| crystal | space group | case | experiment | method | remark | result |
|---|---|---|---|---|---|---|
| cubic perovskite PbSnO3 | Pm-3m | +2% uniaxial strain along [001] | unstrained PbSnO3 (Fd-3m): volume 15.39 Å³/atom (diffraction) | DFT (PBEsol) | - | volume 13.7 Å³ per atom |
| InGaAl2Se6 | R3 | +3.38% shear deformation between [0001] and [1-100] | - | DFT (PBEsol) | doubtful: the gap is so narrow that the bands may be inverted | mean electron mass 0.05 electron masses |
| CoPt4Ni3 | P4mm | - | - | PET-OMat-S (machine-learned potential) | - | lowest optical phonon at the zone centre (negative if imaginary) 83.94 cm⁻¹ |
| Ti2SiGe3 | C2 | -1% uniaxial strain along [001] | - | DFT (r2SCAN) | - | lattice constant a 4.974 Å; lattice constant b 8.539 Å; lattice constant c 4.956 Å; density 6.186 g/cm³; mean distance to the nearest neighbour 2.579 Å; shortest distance from Ge to its first shell of neighbours 2.577 Å |